r2SCAN meta-GGA predicts that rhombohedral VSi₄C₅ (#160) has a magnetic moment of 0.1 μB per atom.
DFT (PBEsol) predicts that MnAl (Pm-3m) (+0.75% uniaxial strain along [111]) has a magnetic moment of 0.9 μB per atom.
MS-PBEl predicts that tetragonal La₃Cr₂N₆ (#139) (collinear AFM, moments changing sign from one (110) plane to the next) has a magnetic moment of 0.0 μB per atom.
v2-sregTM gives tetragonal Mn₄NiGa₅ (#123) (at the lattice parameters of Mn₄NiAl₅) a magnetic moment of 1.0 μB per atom.
TASK gives rhombohedral Ba₂MnGa₂O₆ (#166) (external pressure of 5 GPa) a magnetic moment of 0.3 μB per atom.
DFT (PBEsol) predicts that trigonal Ba₃Mn₂FeO₉ (#156) ((0001)-plane biaxial strain: +1.5%, cell clamped out of plane) has a magnetic moment of 0.3 μB per atom.
DFT (PBEsol) predicts that tetragonal ZnMnAsO (#129) (spin spiral, turn angle 90°) has a magnetic moment of 0.0 μB per atom.
r2SCAN+SOC gives tetragonal CoNi₂In₃ (#123) a magnetic moment of 0.2 μB per atom.
rMGGAC gives trigonal ordered Ta₀.₅Nb₀.₅Co₂ (#164) a magnetic moment of 1.3 μB per atom.
BLYP gives trigonal HfMn₃Ga₈ (#156) a magnetic moment of 0.8 μB per atom.
HSE06 hybrid DFT predicts that KMnCl3 (Pm-3m) (-1% biaxial strain in the (111) plane) has a magnetic moment of 0.0 μB per atom.
DFT-LDA gives PuSi (F-43m) (remark: not the ground state) a magnetic moment of 2.5 μB per atom. Measurements on PuSi (Pnma) find a saturation moment per atom of 0.165 μB (saturation magnetisation).
r2SCAN+SOC predicts that CoO (F-43m) (spins up-up-down-down) has a magnetic moment of 0.0 μB per atom.
MS-PBEl predicts that tetragonal BaSrMnZn₂As₂O₂ (#107) has a magnetic moment of 0.5 μB per atom.
DFT (PBEsol) predicts that Ti3Fe2Co (Cm) has a magnetic moment of 0.4 μB per atom.
PBEsol+SOC predicts that cubic ZnCuAl₄O₈ (#216) (external pressure of 8 GPa) has a magnetic moment of 0.1 μB per atom.
r2SCAN meta-GGA gives FeCoNi3 (Imm2) a magnetic moment of 1.4 μB per atom.
HSEsol gives trigonal VSn₂PtSe₈ (#156) (uniaxially strained by -0.8% along [0001]) a magnetic moment of 0.1 μB per atom.
LDA+U predicts that RbFeCl3 (Pm-3m) has a magnetic moment of 0.0 μB per atom.
DFT-LDA gives cubic Cr₄AgHgSe₈ (#216) a magnetic moment of 0.8 μB per atom.
DFT (PBEsol) predicts that hexagonal Fe₂Ni₇ (#189) ((101̄0)-plane biaxial strain: -2.4%) has a magnetic moment of 1.0 μB per atom.
HSE06 hybrid DFT gives NpCuAsO (P4/nmm) a magnetic moment of 0.8 μB per atom.
r2SCAN meta-GGA predicts that Pd8Ni3Pt (P1) (+1.6% uniaxial strain along [100]) has a magnetic moment of 0.5 μB per atom.
AM05+U predicts that hexagonal CuFeO₂ (#194) (↑↑↓↓) (remark: doubtful: it relaxed to a cell whose proportions differ from the given one's by over 8%) has a magnetic moment of 0.0 μB per atom. Experimentally, CuFeO2 (delafossite, rhombohedral, R-3m) has a saturation moment per atom of 1.25 μB (powder, in a saturating field, 8 K, pulsed-field magnetization).
r2SCAN meta-GGA gives rhombohedral Co₄ZnSi₃ (#146) a magnetic moment of 0.3 μB per atom.
MS-B86bl gives tetragonal UPt₂Ge₂ (#129) a magnetic moment of 0.5 μB per atom.
HSE06 hybrid DFT predicts that CrV2CN2 (Fmmm) (-1% biaxial strain in the (001) plane) has a magnetic moment of 0.2 μB per atom.
PBEsol+U+SOC gives trigonal Pr₂O₂S (#164) a magnetic moment of 0.8 μB per atom.
v2-sregTM predicts that monoclinic VAu₄ (#12) ((001)-plane biaxial strain: -2.4%) has a magnetic moment of 0.0 μB per atom. Experiment gives unstrained VAu4 (I4/m) a saturation moment per atom of 0.2013 μB (pulsed-field magnetization).
DFT-LDA predicts that trigonal ordered WVS₀.₅Te₃.₅ (#156) has a magnetic moment of 0.1 μB per atom.
r2SCAN meta-GGA gives tetragonal FeSbO₄ (#109) ((001)-plane biaxial strain: +2.4%) a magnetic moment of 0.0 μB per atom.
DFT (PBEsol) gives tetragonal Al₂Co₅Ni (#139) a magnetic moment of 0.8 μB per atom.